[r2SCAN+rVV10] tetragonal HgRaSe (P4/nmm, No. 129): magnetization M = 0.00 μB per atom
[r²SCAN] trigonal Ga5AlB6O18 (P-3, No. 147), (10-14) surface plane: E_vac − E_VBM = 7.77 eV
[HSE06+D3] triclinic Cs12As4Se11 (P1, No. 1): computed smallest direct gap = 1.69 eV, computed band gap in the presence of spin-orbit coupling = 1.64 eV, calculated density = 4.34 g/cm^3, ΔE vs. competing phases = 42 meV per atom
[r²SCAN] Al18AsN17 (I-42d): K0 = 196 GPa
[r²SCAN] tetragonal Zr3Te (I-4, No. 82): calculated density = 7.25 g/cm^3, ΔE vs. competing phases = -20 meV per atom, cohesive energy of the solid = 5.41 eV atom⁻¹, Fermi-level density of states = 0.70 per eV per atom
[HSE06] triclinic SnGdI8O23Cl (P1, No. 1): computed VBM–CBM gap = 4.07 eV
[r²SCAN] tetragonal CuLa4Sb4 (P4_2/nmc, No. 137), elements: metals (remark: another defect is cheaper): lowest antisite pair formation energy = 5.06 eV
[r²SCAN] CaY4GaS4 (I4/m), (001) surface: E_surf = 0.66 J m-2
[r2SCAN+U] tetragonal Fe6LaCaBa4O16 (P4/mmm, No. 123), O_i: binding energy of an extra oxygen atom to the host lattice = 0.13 eV, excess volume of the cell with one added O atom over the pristine cell = 0.4 Å³, total magnetic moment of the cell with one extra O atom relative to the pristine cell = -0.26 μB, magnitude of the relaxation volume of a single O interstitial = 0.4 Å³
[r²SCAN] ScZrFe3Al (P63mc): formation enthalpy = -0.29 eV atom⁻¹
[r²SCAN] hexagonal In5IrSm3 (P-62m, No. 189): rigidity modulus = 41 GPa, elastic modulus (E) = 103 GPa
[a hybrid's calculation of manganese's light (HSE06 ΔSCF on r2SCAN+U's structure, scaled to measurement)] zincospiroffite (Zn2Te3O8): Mn²⁺ emission energy = 1.66 eV
[r2SCAN+rVV10] orthorhombic MgB4 (Pnma, No. 62), (210) surface plane (remark: about 1.6 eV less on a face of like energy): ionization potential (semilocal DFT) = 3.82 eV, electron affinity (semilocal DFT) = 3.38 eV
[r²SCAN] FeCoSi2 (P21): formation enthalpy = -0.40 eV atom⁻¹
[r²SCAN] monoclinic KGdC2O6 (C2/c, No. 15): formation enthalpy = -2.22 eV atom⁻¹
[r²SCAN] Ac2NiPdIn (Amm2): formation enthalpy = -0.59 eV atom⁻¹